Simulation summary

| crystal | space group | system | method | theoretical energy band gap [eV] | experimental value |
|---|---|---|---|---|---|
| Al$_{3}$InP$_{4}$ | Amm2, orthorhombic | - | WC | 1.27 | - |
| zinc-blende SiGe | F-43m, cubic | +1% [110] uniaxial strain | HSEsol | 0.95 | Si0.5Ge0.5 (alloy, amorphous): optical gap = 1.45 eV (film, hydrogenated a-Si,Ge:H, about 50 at.% Ge, glow discharge, Tauc plot) |
| Cu$_{2}$CaS$_{2}$ | P-3m1, trigonal | - | r2SCAN+rVV10 | 1.64 | - |
| CuNiIr | I4mm, tetragonal | pressure: 2.5 GPa | LDA | 0.00 | - |
| Zr2N2O | C2/m | - | HSE06 | 2.79 | - |
| AgCuZnSnSe4 | I-4 | - | HSE06 | 0.86 | AgCuZnSnSe4 (alloy, I-4): band gap = 1.12 eV (film) |
| ZrMoSe2Te2 | P2/m | - | HSE06 | 0.00 | - |
| NaLiH$_{6}$PtO$_{6}$ | P3, trigonal | - | HSE06+D3 | 4.57 | - |